How well do first-principles methods describe Ba4Nb14O23 (Cmmm)?

### Volume
| source | value | notes |
|---|---|---|
| r2SCAN | 13.16 Å³/atom | calculated |
| lab | 13.10 Å³/atom | diffraction |